According to HSE06, Bi2Ba3O5Se (space group P4/mmm, No. 123) has a calculated band gap of 0.70 eV.
According to r2SCAN+D3(BJ), AlCuSe2 (space group R3m, No. 160) has a calculated band gap of 0.00 eV. In the lab, AlCuSe2 (I-42d) shows a band gap of 2.7 eV.
According to DD-RSH-CAM, In2SrO4 (space group C2, No. 5) has a calculated band gap of 3.93 eV. In the lab, In2SrO4 (orthorhombic, Pnma) shows a band gap of 3.8 eV (powder, UV-vis diffuse reflectance).
According to r2SCAN+D3(BJ)-ATM, Zn2LiNaK2Te4 (space group C222, No. 21) has a calculated band gap of 1.83 eV.
At the HSE06 level, Ga4AlPAs4 (space group R3m) (-2.25% biaxial strain in the (0001) plane, other dimensions held) shows a calculated band gap of 1.80 eV.
According to DSH, AgLaLi2I6 (space group P-3m1, No. 164) has a calculated band gap of 5.55 eV.
At the r2SCAN+SOC level, Sn3PdLa2 (space group Cm, No. 8) shows a calculated band gap of 0.00 eV.
According to DD-RSH-CAM, Mg3BN3 (space group P6_3/m, No. 176) has a calculated band gap of 3.79 eV.
According to HSE06, BiFePbSrO6 (space group F-43m, No. 216) (remark: not the ground state; doubtful) has a calculated band gap of 1.63 eV.
According to HSE06, Ni3IrSc2 (space group R-3m, No. 166) has a calculated band gap of 0.00 eV.
At the GFN1-xTB (tight binding) level, GeSi2 (space group I-4m2, No. 119) (uniaxially strained by +2.4% along [001], zero transverse strain) shows a calculated band gap of 0.34 eV.
At the HSE06 level, Al2NbTi (space group P4/mmm, No. 123) shows a calculated band gap of 0.00 eV.
At the HSE03 level, ordered Sc0.75Al0.25N (space group Cmmm, No. 65) shows a calculated band gap of 1.10 eV.
According to HSEsol+SOC, NbTaHfC3 (space group P3m1, No. 156) has a calculated band gap of 0.00 eV.
At the PBEsol level, LaCa (space group P-6m2, No. 187) shows a calculated band gap of 0.00 eV.
According to HSE06, Si (space group C2/m) (at 0.5 GPa) has a calculated band gap of 0.82 eV. Measurements on Si (phase not stated) at ambient pressure find a band gap of 1.12 eV (298 K, indirect, bulk).
At the LDA level, Al3Ga2Ta (space group P-4m2, No. 115) (same cell size and shape as HfGa2Al3) shows a calculated band gap of 0.00 eV.
According to HSE06, PbGe5 (space group P6_3mc, No. 186) has a calculated band gap of 0.00 eV.
According to OFR2, Ti3C2Ge MAX phase has a calculated band gap of 0.00 eV. In experiments on it, the band gap is 0 eV (MAX phase, a metal, no gap).
At the HSE06 level, NbZrSiC (space group P-6m2, No. 187) shows a calculated band gap of 0.00 eV.
At the HSE12s level, Pb4As2ClBr (space group P2/m) shows a calculated band gap of 0.00 eV.
At the SOGGA level, SnMg7 (space group Fm-3m, No. 225) shows a calculated band gap of 0.00 eV.
According to SCAN+rVV10, Ru2SrGeAs (space group I4mm, No. 107) has a calculated band gap of 0.00 eV.
According to optB86b-vdW, Sn2CaSrTe4 (space group P2/m, No. 10) has a calculated band gap of 1.09 eV.
According to HSE06, Mn4Fe (space group I4/m, No. 87) (under an applied pressure of 8 GPa) (remark: doubtful: the run may have ended in a false, metastable or unconverged electronic or spin state) has a calculated band gap of 0.00 eV.
At the LDA level, InCu4Cr (space group F-43m, No. 216) shows a calculated band gap of 0.00 eV.
According to HSE06, GaCoLa2 (space group R3m, No. 160) has a calculated band gap of 0.00 eV.
According to HSE06, AgCoHf4 (space group P4/mmm, No. 123) has a calculated band gap of 0.00 eV.
At the r2SCAN level, Au8La2SrBa (space group Immm, No. 71) shows a calculated band gap of 0.00 eV.
At the HSE06 level, InAlN2 (space group Pmn21) shows a calculated band gap of 2.22 eV. Measurements on Al0.5In0.5N (alloy, wurtzite, P63mc) find an optical gap of 2.56 eV (film, sputtered on sapphire, degenerate n-type 10^20-10^21 cm-3, Burstein-Moss shifted).
According to PBEsol, Ga2InP3 (space group I-4m2, No. 119) has a calculated band gap of 1.14 eV.
At the vdW-DF2 level, Cu4AuCa (space group F-43m, No. 216) shows a calculated band gap of 0.00 eV.